[PET-MAD-S 1.6 (machine-learned potential)] ordered AlP0.5As0.25Sb0.25 [R3m, rhombohedral]: elastic constant C44 = 34.82 GPa, Poisson's ratio (Hill average) = 0.263, Vickers hardness (empirical estimate) = 5.746 GPa, longitudinal speed of sound in a polycrystal = 6.008 km/s, transverse speed of sound in a polycrystal = 3.405 km/s, elastic Debye temperature = 395.4 K
[MACE-MPA-0 (machine-learned potential)] α-quartz GeO2: elastic constant C44 = 32.00 GPa, Poisson's ratio (Hill average) = 0.239, longitudinal speed of sound in a polycrystal = 4.342 km/s, transverse speed of sound in a polycrystal = 2.544 km/s, elastic Debye temperature = 345.5 K; vs experiment: C44 = 37 GPa (single crystal, Brillouin scattering), longitudinal speed of sound = 4.1 km/s (α-quartz, polycrystal), transverse speed of sound = 2.55 km/s (α-quartz, polycrystal); GeO2 (amorphous): Poisson's ratio = 0.214 (glass); GeO2 (tetragonal, P42/mnm): Debye temperature = 870 K